DFT results

Crystal	Space group	System	Functional	Result	experimental value
monoclinic ordered Zn₀.₃₇₅Hg₀.₆₂₅Se₀.₅Te₀.₅	Cm, no. 8	P1-ordered, unlike-pair fraction 58%	DFT-PBEsol	ΔE relative to the Cm ordered structure (58% unlike pairs) -0.003 meV/atom	-
YCu	Cmcm	on the lattice of YAu	DFT-PBEsol	polycrystalline shear wave velocity 1.579 km/s; Debye temperature ΘD from the average sound velocity 185.8 K	unstrained YCu (Pnma): Debye temperature = 260 K (calorimetric, calorimetry 2-80 K)